{"compound": "rutile-type VF2", "method": "GGA-PBE", "lattice parameter a [Å]": 4.829, "lattice parameter c [Å]": 3.286, "mass density [g/cm³]": 3.854, "average nearest-neighbor distance [Å]": 2.093, "expt.": "a = 4.804, c = 3.237 Å (rutile), density = 3960 kg/m³ (tetragonal)"}
{"compound": "HfZrSnGeO8", "space_group": "I-4", "method": "GGA-PBEsol", "remark": "doubtful", "hole eff. mass (directional harmonic avg.) [mₑ]": 2.886}
{"compound": "Pb3CdSeTe3", "space_group": "P4/mmm, #123", "method": "GGA-PBEsol", "remark": "doubtful", "electronic density of states near the Fermi level (within about 0.2 eV) [states/eV per atom]": 0.088}
{"compound": "zinc-blende ZnO", "system": "+1.8% shear deformation between [001] and [110]", "method": "GGA-PBEsol", "frequency of the lowest Γ-point optical mode (negative values denote imaginary frequencies) [1/cm]": 384.5}
{"compound": "CrZr2Hf", "space_group": "Pmmm, #47", "method": "GGA-PBEsol", "formation energy [eV per atom]": 0.27}
{"compound": "zinc-blende GaAs", "space_group": "F-43m", "system": "-0.8% biaxial strain in the (001) plane", "method": "GLLB-SC", "hole eff. mass (directional harmonic avg.) [mₑ]": 0.076, "expt.": "unstrained GaAs (F-43m): hole mass = 0.5 m_e (averaged)"}
{"compound": "Sn6Mn6Hf", "space_group": "P6/mmm, #191", "system": "NM calculation", "method": "GGA-PBE", "remark": "doubtful", "electronic density of states near the Fermi level (within about 0.4 eV) [states/eV per atom]": 1.731}
{"compound": "RuNiAl2", "space_group": "P4/mmm", "system": "+1% biaxial strain in the (001) plane", "method": "GGA-PBE", "mean atomic volume [Å³/atom]": 13.1}
{"compound": "ordered Mg0.5Cd0.5Te", "space_group": "P-4m2, #115", "method": "HSE06@PBE", "calculated band gap [eV]": 2.08}
{"compound": "NbMoSe2S2", "space_group": "P3m1", "method": "r2SCAN+rVV10", "total DOS at the Fermi energy [states/eV per atom]": 0.474}
{"compound": "Ni2Co4Fe3Si3", "space_group": "P-3m1, #164", "system": "(0001) in-plane biaxial strain of +2%", "method": "MACE-MPA-0 (machine-learned potential)", "mean atomic volume [Å³/atom]": 11.5}
{"compound": "PdRu3Li3O8", "space_group": "R-3m, #166", "method": "DFT-LDA", "electronic density of states near the Fermi level (within about 0.4 eV) [states/eV per atom]": 0.477, "spin polarization P close to the Fermi level [%]": -47.13, "maximum local spin moment [μ_B]": 0.872}
{"compound": "cubic MnSrO3", "method": "RPBE", "remark": "not the ground state", "bulk elastic modulus [GPa]": 139, "expt.": "MnSrO3 (6-layer polytype, P63/mmc): bulk modulus = 143.7 GPa (powder, synchrotron XRD in diamond anvil cell)"}
{"compound": "Mg2SnSiO6", "space_group": "R3", "system": "+0.75% biaxial strain in the (10-10) plane", "method": "MACE-MPA-0+D3(BJ) (machine-learned potential)", "energy relative to the unstrained structure [meV/atom]": 1.111, "mean in-plane stress σ∥ (positive = tensile) [GPa]": 2.308}
{"compound": "L12 FeNi3", "space_group": "Pm-3m", "method": "EAM (force field)", "longitudinal wave velocity of the polycrystalline aggregate [km/s]": 5.394, "shear sound speed (polycrystalline) [km/s]": 2.838, "Debye temperature derived from elastic moduli [K]": 423.6, "expt.": "FeNi3 (phase not stated): Debye temperature = 400 K (calorimetric, approximate value, specific heat)"}
{"compound": "WSeTe", "space_group": "Pm, #6", "system": "(001) in-plane biaxial strain of -1%", "method": "PBE+D3(BJ)", "first-shell Te bond distance (max.) [Å]": 2.813, "strain along the (001) plane normal [%]": 1.024}